DFT results

[PET-MAD-S 1.6 (machine-learned potential)] WC-type MoN [P-6m2] (remark: doubtful: it includes the strain energy of another functional's geometry): ΔH_f = -0.44 eV atom⁻¹ [measured: MoN (phase not stated): formation enthalpy -17 kcal/mol]
[DFT (r2SCAN)] IrNi3Si4 [No. 146]: density of states within about 0.2 eV of the Fermi energy = 0.259 states/eV per atom
[rev-vdW-DF2] AlCo8Ta2Ti [No. 156]: magnetic moment per atom = 0.25 μB/atom
[SevenNet-0 (machine-learned potential)] Co3MgO4 [No. 25], at 10 GPa (remark: doubtful: it relaxed to a cell whose proportions differ from the given one's by over 8%): average volume per atom = 11.4 Å³ per atom
[DFT (PBEsol)] AgP2 [P21/c], -1% biaxial strain in the (001) plane: hole eff. mass (directional harmonic avg.) = 0.293 m₀, total energy per atom referenced to zero strain = 1.426 meV atom⁻¹, average in-plane normal stress (+ tensile, − compressive) = -1.240 GPa
[HSE06@PBE] ordered Hf0.75Zr0.25O2 [No. 221]: calculated minimum direct band gap = 5.360 eV
[optB88-vdW] BrCuI3Sc [No. 8] (remark: doubtful: it includes the strain energy of another functional's geometry): ΔH_f = -1.28 eV atom⁻¹
[DFT (PBEsol)] AlAsIn2Sb2 [No. 156]: lattice parameter along the a axis = 4.413 angstrom, length of lattice vector c = 10.88 angstrom, theoretical density = 5.205 g/cm3, ⟨d_NN⟩ = 2.681 angstrom, shortest center-to-vertex distance in the As coordination polyhedron = 2.624 angstrom, maximum first-shell bond length around arsenic = 2.648 angstrom
[BLYP] HfI2Te2, ultrathin sheet: ionization potential (IP) = 5.08 eV
[WC] Si2Sr [No. 164]: ΔH_f = -0.48 eV atom⁻¹ [measured: Si2Sr (I41/amd): formation enthalpy -120.9 kJ/mol, or -0.4177 eV/atom (298 K, Knudsen effusion mass spectrometry and weight loss)]
[DFT (LDA)] AlBN2 [P-6m2]: calculated E_g = 2.25 eV
[MACE-MPA-0 (machine-learned potential)] GeMg2O6Sn [No. 146] (remark: without LO-TO splitting): ω_max(Γ) = 633 cm-1
[DFT (LDA)] Ag3In2Sn [No. 123]: ΔH_f = 0.04 eV atom⁻¹
[PET-OMat-S+D3(BJ) (machine-learned potential)] Cl4N4Ti3Zr [No. 35]: lowest Γ-point phonon frequency excluding acoustic modes (imaginary reported as negative) = 91.20 cm-1
[PET-OMAD-S (machine-learned potential)] HfSi4Ti2V [No. 25] (remark: without LO-TO splitting): ω_max(Γ) = 414 cm-1
[SevenNet-l3i5 (machine-learned potential)] CuAu3 [Pm-3m]: polycrystalline shear modulus in the Voigt-Reuss-Hill approximation = 23.25 GPa, polycrystalline Young's modulus (Hill) = 65.98 GPa, elastic constant C11 = 159.6 GPa, elastic constant C12 = 123.8 GPa, elastic constant C44 = 27.68 GPa, Poisson's ratio (Hill) = 0.419
[DFT (LDA)] CdHgZn2S4 [P3m1], +2% biaxial strain in the (10-10) plane (remark: without LO-TO splitting): ω_max(Γ) = 336 cm-1
[hybrid DFT (HSE06)] Zn2SSe [P-4m2]: calculated E_g = 2.31 eV
[DFT (PBEsol)] rhombohedral LiNbO3 [No. 161]: ε(0) = 38.6 [measured: static permittivity 28 (single crystal, along polar axis)]
[DFT (PBEsol)] Al4CuRu [No. 123], [100], [001] shear strain component = +4.5%: ⟨d_NN⟩ = 2.484 angstrom, shortest center-to-vertex distance in the Ru coordination polyhedron = 2.480 angstrom, maximum first-shell bond length around ruthenium = 2.699 angstrom
[DFT (r2SCAN)] Ta3Ru3Ge2Si [P-6]: electronic DOS g(E_F) = 0.666 states/eV per atom
[DFT (PBEsol)] K3Nb2O9Ta [No. 123], [001], [110] shear strain component = +2.25% (remark: doubtful): hole eff. mass (directional harmonic avg.) = 1.558 m₀
[PET-MAD-S 1.6 (machine-learned potential)] Ga2In4P3Sb3 [No. 156]: lowest Γ-point phonon frequency excluding acoustic modes (imaginary reported as negative) = 26.01 cm-1
[DFT (PBEsol)] ordered W0.5Mo0.5 [No. 67], +0.8% (001) biaxial strain: calculated E_g = 0.00 eV